First-principles data

According to r²SCAN, rhombohedral Sc3HfN in R-3m has a V/N of 18.9 A^3/atom.
According to r²SCAN, against HSE06's band edges, interstitial Cu in alpha-quartz SiO2 in P3221 has a donor level below the CBM of 1.72 eV, an acceptor transition level relative to the valence band maximum of 6.06 eV and a distance of the deepest charge transition level from the closer band edge of 1.72 eV.
According to a hybrid's calculation of manganese's light (HSE06 ΔSCF on r²SCAN+U's structure, scaled to measurement), monoclinic BaCaCdGa2GeO8 in Pc has a luminescence energy of divalent manganese of 2.25 eV.
According to r²SCAN, trigonal Gd6O(CO3)6(OH)4 in P3 has a bulk modulus B0 of 106 GPa.
According to r²SCAN, orthorhombic perovskite NdCuO3 (remark: 4f moments left out) has a highest magnetic moment on any atom of 0.73 μ_B, a magnetic polarization J of 0.00 T and a FM stabilisation energy against the most favourable competing order of -115 meV per magnetic atom.
According to r²SCAN+rVV10, cubic Cs2CaCdCl6 in Fm-3m has a calculated minimum direct band gap of 4.84 eV.
According to BEEF-vdW, on RPBE's structures, a (010) slab of orthorhombic Ni2SiP in Pbca (slab: large) has an E_ads(H) from BEEF-vdW of -0.31 eV, an E_ads(S) from BEEF-vdW of -0.42 eV and a BEEF-vdW adsorption energy of H relative to that of S of 0.11 eV.
At the r²SCAN level, perovskite CaRhO3 in Pnma shows a net magnetization of 0.20 μB per atom.
According to r²SCAN, a (10-10) slab of trigonal PdCuSb2 in P-3m1 has a γ_surf of 0.64 J/m^2.
At the r²SCAN level, orthorhombic dicalcium cuprate in Immm shows a V/N of 12.4 A^3/atom. In the lab, Ca2CuO3 (Immm) shows a volume of 12.56 Å³/atom (diffraction).
At the HSE level, monoclinic Ba2Sc2(B2O5)(BO3)2 in P21/c shows a calculated E_gap of 6.03 eV.
At the r²SCAN level, monoclinic Na3Y4AgSe6S2 in P2/m shows a net magnetization of 0.00 μB per atom.
According to r²SCAN, monoclinic Sc2Ga5AlO12 in P21 has a net magnetization of 0.00 μB per atom.
According to r²SCAN+rVV10, CdIn39Bi39O in Pm has a V/N of 30.2 A^3/atom.
At the r²SCAN with the RPA's correction level, tetragonal ZrPt5Al in P4/mmm shows a RPA-corrected average energy of a set of vacancies of 1.96 eV.
At the r²SCAN level, monoclinic Cs2GeSe3 in C2/m shows a r2SCAN electronic dielectric constant of 3.80.
According to r²SCAN+rVV10, a (100) slab of monoclinic Ba2CaB2N4 in P21/c (remark: may be polar) has a γ_surf of 0.81 J/m^2.
At the r²SCAN+rVV10 level, orthorhombic Cs4ZnSe3 in Pnma shows a net magnetization of 0.00 μB per atom.
According to r²SCAN, Cu2MgGeO4 in P2/c has a net magnetization of 0.00 μB per atom.
At the HSE level, ZrMo2O8 in Pmn21 shows an electron complexity factor (HSE06) of 1, an effective mass m* of electrons along the axis of smallest mass from the HSE06 hybrid functional of 0.67 m_e, a me* (HSE06, heaviest direction) of 1.67 m_e, a minimum vertical separation between the two lowest conduction bands near the CBM (HSE06) of 0.15 eV, an assured HSE06 conduction-band complexity factor of 1 and an assured conduction-band density of states effective mass at the HSE06 level of 0.99 m_e.
According to r²SCAN+rVV10, tetragonal Ag4PbMg2SnS8 in P-4 has a V/N of 23.9 A^3/atom.
At the r²SCAN level, monoclinic iron in P2/m shows an E_form of 0.07 eV atom⁻¹.
According to HSEsol, tetragonal indium monosulfide in I4/mcm has a V/N of 24.4 A^3/atom. Experimentally, InS (Pnnm) has a volume of 23.29 Å³/atom (diffraction).
At the r²SCAN+rVV10 level, a (110) slab of tetragonal Mg3In2Sn3As8 in P-42m shows a γ_surf of 0.72 J/m^2.